DFT results

Experiment gives unstrained Cu2GeSe3 (Cc) a volume of 21.48 Å³/atom (293 K, diffraction).
Task: estimate the PET-OMat-S (machine-learned potential) result for orthorhombic Cu2GeSe3 (biaxially strained by -0.5% in the (001) plane).
Answer: average volume per atom 22.2 Å^3/atom

Q: What does GGA-PBE give for cubic V3Fe2Cd6Al2 (I-43m, cubic)?
A: The average volume per atom is 17.6 Å^3/atom.

Q: What does AM05 give for ThRu2Ge2 (I4/mmm)?
A: The average volume per atom is 17.8 Å^3/atom.

Task: estimate the GGA-PBE result for tetragonal MgZn3O4 (I-42m, tetragonal) (biaxially strained by +3% in the (100) plane).
Answer: average volume per atom 12.4 Å^3/atom

Q: What does PET-OMat-S (machine-learned potential) give for rhombohedral NaGeI3 (R3m, rhombohedral)?
A: The average volume per atom is 47.6 Å^3/atom.

Task: estimate the LDA result for orthorhombic ZnAuCu (Imma, orthorhombic).
Answer: average volume per atom 14.6 Å^3/atom

In experiments on BaIr2P2 (I4/mmm), the volume is 19.58 Å³/atom (diffraction).
Task: estimate the GGA-PBEsol result for tetragonal BaIr2P2 (I4/mmm, tetragonal).
Answer: average volume per atom 19.4 Å^3/atom

Q: What does r²SCAN give for CrB-type ScSi (Cmcm)?
A: The average volume per atom is 18.1 Å^3/atom.

Q: What does PET-MAD-S 1.6+D3(BJ) (machine-learned potential) give for trigonal In2AlGaSSe3 (P3m1, trigonal) (-1.6% [1-100] uniaxial strain)?
A: The average volume per atom is 25.9 Å^3/atom.

Q: What does PET-OMAD-S (machine-learned potential) give for orthorhombic FeSbAs (Pmn21, orthorhombic) (biaxially strained by -1% in the (001) plane)?
A: The average volume per atom is 16.8 Å^3/atom.

Experimentally, unstrained SnSe2 (P-3m1) has a volume of 25.73 Å³/atom (diffraction).
Q: What does PBE+D3 give for 1T-SnSe2 (+1% [1-100] uniaxial strain)?
A: The average volume per atom is 26.6 Å^3/atom.

In the lab, unstrained Mg2Pb (Fm-3m) shows a volume of 26.62 Å³/atom (diffraction).
Q: What does PET-OMat-S (machine-learned potential) give for Mg2Pb (Fm-3m) (+3% uniaxial strain along [001])?
A: The average volume per atom is 27.8 Å^3/atom.

Q: What does GGA-PBEsol give for orthorhombic RhIrO4 (Cmmm, orthorhombic)?
A: The average volume per atom is 10.4 Å^3/atom.

Task: estimate the GGA-PBE result for cubic RuGe (Pm-3m, cubic).
Answer: average volume per atom 14.0 Å^3/atom

When ZnS (F-43m) is measured, the volume is 19.84 Å³/atom (diffraction).
Q: What does PET-OMAD-S (machine-learned potential) give for cubic ZnS?
A: The average volume per atom is 19.2 Å^3/atom.

Q: What does LDA give for Ti3SnO8 (C2/m)?
A: The average volume per atom is 10.6 Å^3/atom.

Q: What does MS2 give for cubic HfGe (F-43m, cubic)?
A: The average volume per atom is 27.4 Å^3/atom.

Task: estimate the GGA-PBEsol result for tetragonal Cd2SeTe (P4/mmm, tetragonal) (external pressure of 1.5 GPa).
Answer: average volume per atom 24.3 Å^3/atom

Task: estimate the GGA-PBE result for monoclinic RuCoNi2Si8 (P2/m, monoclinic) (biaxially strained by +1.2% in the (001) plane).
Answer: average volume per atom 13.9 Å^3/atom

Q: What does PET-OMat-S (machine-learned potential) give for NaAgCl2 (R-3m)?
A: The average volume per atom is 22.6 Å^3/atom.

Task: estimate the PET-OMAD-S (machine-learned potential) result for monoclinic In2YAlN4 (Pm, monoclinic).
Answer: average volume per atom 14.6 Å^3/atom

As measured, MgGeO3 (C2/c) has a volume of 10.88 Å³/atom (293 K, diffraction).
Task: estimate the LDA result for perovskite MgGeO3 (Pnma, orthorhombic).
Answer: average volume per atom 9.0 Å^3/atom

Task: estimate the PET-OMat-S (machine-learned potential) result for orthorhombic PdPt2Ni (Pmmm, orthorhombic) (-2.4% [010] uniaxial strain).
Answer: average volume per atom 14.4 Å^3/atom

Q: What does GGA-PBE give for orthorhombic PbRu3O8 (Cmmm, orthorhombic)?
A: The average volume per atom is 11.6 Å^3/atom.

Experimentally, WS2 (R3m) has a volume of 17.74 Å³/atom (diffraction).
Q: What does r²SCAN+rVV10 give for trigonal WS2 (P-3m1, trigonal)?
A: The average volume per atom is 18.1 Å^3/atom.

Q: What does PET-MAD-S 1.6 (machine-learned potential) give for tetragonal Li4BaN2 (I41/amd, tetragonal)?
A: The average volume per atom is 14.8 Å^3/atom.

Q: What does PBE+D3(BJ) give for tetragonal YOI (P4/nmm, tetragonal)?
A: The average volume per atom is 23.2 Å^3/atom.

When VO2 (P21/c) is measured, the volume is 9.79 Å³/atom (diffraction).
Task: estimate the CHGNet 0.3.0 (machine-learned potential) result for tetragonal VO2 (I41/amd, tetragonal).
Answer: average volume per atom 11.4 Å^3/atom

Q: What does GGA-PBEsol give for cubic TiNb3Li4 (Im-3m, cubic)?
A: The average volume per atom is 14.8 Å^3/atom.

Task: estimate the GGA-PBEsol result for perovskite RbMnF3 (Pm-3m, cubic) (biaxially strained by +1% in the (001) plane).
Answer: average volume per atom 15.1 Å^3/atom

Experimentally, PtAl2 (Fm-3m) has a volume of 17.20 Å³/atom (diffraction).
Task: estimate the PET-MAD-S 1.6 (machine-learned potential) result for fluorite-type PtAl2.
Answer: average volume per atom 17.2 Å^3/atom

In the lab, LiMnVF6 (P42nm) shows a volume of 11.72 Å³/atom (293 K, diffraction).
Task: estimate the r²SCAN result for tetragonal LiMnVF6 (P42nm, tetragonal).
Answer: average volume per atom 11.5 Å^3/atom